Calculated properties

Formula & Symmetry & System & Functional & Remark & Result & experiment \\
\hline
Be$_{4}$IrAl & #216 & - & PET-OMat-S (machine-learned potential) & - & atomic volume 9.5 Å³ per atom & - \\
SrCu3Si & P4/nmm & - & SevenNet-0 (machine-learned potential) & - & Voigt–Reuss–Hill shear modulus 29.31 GPa; E$_{Hill}$ 77.65 GPa; second-order elastic constant C$_{11}$ 95.26 GPa; second-order elastic constant C$_{12}$ 56.70 GPa; second-order elastic constant C$_{13}$ 61.93 GPa; second-order elastic constant C$_{33}$ 118.7 GPa & - \\
Pt$_{2}$AgGa & #123 & - & RPA@r²SCAN & - & ΔH$_{f}$ -0.43 eV atom⁻¹ & - \\
La$_{2}$NiPtGe$_{4}$ & #12 & 2:2 superlattice & DFT-PBEsol & - & atomic volume 19.7 Å³ per atom & - \\
cubic Laves phase LaAl$_{2}$ & - & - & DFT (LDA) & - & atomic volume 21.3 Å³ per atom & - \\
SrCaNb2O6 & P4/mmm & 2 + 2 superlattice & TASK & - & density of states within about 0.4 eV of the Fermi energy 0.241 states/eV per atom & - \\
TaCoCu2 & Pmmn & - & DFT-PBEsol & - & ΔH$_{f}$ -0.06 eV atom⁻¹ & - \\
NiAs-type AlAs & #194 & - & DFT (LDA) & doubtful: it includes the strain energy of another functional's geometry & ΔH$_{f}$ -0.28 eV atom⁻¹ & AlAs (F-43m): formation enthalpy = -27 kcal/mol \\
Ti$_{2}$Cd & #139 & - & r²SCAN+rVV10 & - & theoretical band-gap energy 0.00 eV & - \\
Ta$_{2}$CSeTe & - & atomically thin sheet, bilayer, parallel stacking, Te over C & LDA (VWN) & - & density of states within about 0.2 eV of the Fermi energy 0.195 states/eV per atom & - \\
MnCu$_{5}$ & #38 & - & hybrid DFT (HSE06) & not the ground state & theoretical band-gap energy 0.00 eV & - \\
ZnCoPd$_{6}$ & #187 & 1:1 superlattice & DFT (r2SCAN) & - & density of states within about 0.4 eV of the Fermi energy 0.910 states/eV per atom; spin polarization near the Fermi level -37.54 %; largest atomic spin magnetic moment 2.283 μ_B & - \\
Ni$_{2}$CuAuSn$_{8}$ & #123 & 2:2 superlattice & MACE-MPA-0 (machine-learned potential) & - & ΔH$_{f}$ -0.10 eV atom⁻¹ & - \\
L12 Ni$_{3}$Mn & - & - & DFT-PBEsol & - & density of states within about 0.4 eV of the Fermi energy 1.131 states/eV per atom; spin polarization near the Fermi level 19.00 %; largest atomic spin magnetic moment 3.050 μ_B & ordered moment = 3.5 μB (for Mn, neutron diffraction) \\
Pt3PdCoNiSi3Ge3 & Pm & 1 + 1 superlattice & DFT (LDA) & - & density of states within about 0.4 eV of the Fermi energy 0.196 states/eV per atom & - \\
HfCr$_{2}$ & #227 & - & LDA+SOC & - & density of states within about 0.4 eV of the Fermi energy 0.754 states/eV per atom & - \\